Computed values

Hf2TiSnS8 in C2/m, sheet, 2 layers | HISS | calculated smallest direct gap 1.975 eV | mh* (harmonic average over directions) 0.404 m₀
MgAgCl3 in P-31m, (10-10) surface, 11.4 Å film | N12 | calculated smallest direct gap 3.281 eV
Ag2SiAs2 in I-42d, (110) surface, 7.2 Å film | HSE | calculated smallest direct gap 1.521 eV
(001) NaSnF2Br surface in P21/m, #11, film thickness 7.7 Å | HSE | calculated smallest direct gap 4.604 eV
CsAu2P in Cmcm, (010) surface, 7.2 Å film | HSE12s | calculated smallest direct gap 1.655 eV
(001) trirutile MgBi2O6 surface, film thickness 9.8 Å | HISS+SOC | calculated smallest direct gap 2.845 eV [experiment: bulk MgBi2O6 (trirutile, P42/mnm): band gap = 1.66 eV (powder, UV-Vis diffuse reflectance)]
Ga3Al2N2Sb3 in Cm, (010) surface, 5.7 Å film | HSE | calculated smallest direct gap 1.169 eV
In3Al2P4As in C2, (100) surface, 13.6 Å film | mTASK | calculated smallest direct gap 1.164 eV
(010) In2AlBSb4 surface in Cm, #8, film thickness 6.4 Å | HSE (remark: doubtful) | calculated smallest direct gap 0.399 eV
(11-20) BaMgBiH surface in P3m1, #156, film thickness 4.8 Å | HSE | calculated smallest direct gap 1.771 eV
(11-20) KScSe2 surface in R-3m, #166, film thickness 7.9 Å | DFT-LDA | calculated smallest direct gap 1.724 eV
(11-20) InSbO3 surface in R3m, #160, film thickness 5.9 Å | r²SCAN (remark: doubtful: the cells may differ in a second way, such as a distortion that only some of them made, so their differences needn't come from the stated change) | calculated smallest direct gap 3.469 eV
NaLi2LaP2 in P-3m1, (11-20) surface, 6.4 Å film | r²SCAN | calculated smallest direct gap 1.206 eV
(100) PbTe2 surface in I4/mcm, #140, film thickness 13.8 Å | HSE | calculated smallest direct gap 0.612 eV
InGa2As2Sb in Imm2, (100) surface, 6.3 Å film | HLE17 | calculated smallest direct gap 1.292 eV
Al5P3As2 in C2, #5 | HISS | calculated smallest direct gap 2.911 eV | mh* (harmonic average over directions) 0.320 m₀